Calculations on Cs$_{2}$FeBrF$_{6}$ [I4/mmm, #139] (uniaxial strain ∥ [110]: +1.2%) with LDA+U yield a V/N of 18 A^3/atom.
Calculations on rhombohedral elemental bismuth [R$\bar{3}$m, #166] (-1% biaxial strain parallel to (10$\bar{1}$0)) with WC yield a V/N of 34 A^3/atom. In the lab, unstrained Bi (R-3m) shows a volume of 34.99 Å³/atom (4 K, diffraction).
Calculations on VGe$_{2}$ (vanadium digermanide) [P6$_{2}$22, #180] with HSE yield a heat of formation of -0.2 eV atom⁻¹.
Calculations on Ba$_{2}$Fe$_{2}$OSe$_{2}$H$_{2}$ [I4/mmm, #139] with r²SCAN yield a magnetization M of 0.9 Bohr magnetons per atom.
Calculations on ScInPbBr$_{6}$ [P312, #149] with r²SCAN yield a θ$_{D}$ from elastic constants of 104.0 K.
Calculations on HfZr$_{2}$SiC$_{4}$ [P3m1, #156] (at 5 GPa) with DD-RSH-CAM yield a theoretical direct gap E$_{g}$,dir of 1.526 eV.
With DFT-LDA, we obtain for K$_{2}$Au$_{2}$TiSe$_{4}$ [C222, #21] (remark: doubtful: it includes the strain energy of another functional's geometry) a heat of formation of -0.8 eV atom⁻¹.
Calculations on NiGaSi$_{2}$O$_{6}$ [R3, #146] (R3 chemical order, 100% hetero-pairs) with r²SCAN yield a unit-cell edge length a of 4.848 Å, a unit-cell parameter c of 12.62 Å, a density of 5.443 g/cc and an average nearest-neighbour interatomic distance of 1.813 Å.
Calculations on YMnFeGe$_{2}$ [I$\bar{4}$m2, #119] (+0.75% biaxial strain parallel to (001)) with DFT-LDA yield a density of states N(E) averaged over approximately E$_{F}$ ± 0.2 eV of 0.515 states/eV per atom, a spin polarisation in the vicinity of the Fermi level of -17.96 %, a highest spin magnetic moment among all atomic sites of 2.108 μB, a MAE per atom (> 0 for easy axis) of 0.091 meV atom⁻¹, a MAE density (easy axis if positive) of 0.940 MJ/m³ and an orbital magnetic moment μ$_{L}$ of the most magnetic species of 0.028 μB.
With DFT-LDA, we obtain for CABB double perovskite (at 4.5 GPa) a reciprocal of the direction-averaged inverse hole effective mass of 0.255 m_e.
Calculations on Ba$_{3}$In$_{2}$O$_{6}$ [I4/mmm, #139] (-1.6% biaxial strain parallel to (001)) with PET-OMat-S (machine-learned potential) yield a V/N of 18 A^3/atom. Experimentally, unstrained Ba3In2O6 (I4/mmm) has a volume of 17.29 Å³/atom (diffraction).
Calculations on TcPt3O6 [Cmmm] (+3% biaxial strain in the (010) plane) with r²SCAN+SOC yield a density of states N(E) averaged over approximately E$_{F}$ ± 0.2 eV of 0.286 states/eV per atom, a strain energy E$_{s}$ of 25.05 meV atom⁻¹ and an average in-plane stress (tensile positive) of 11.68 GPa.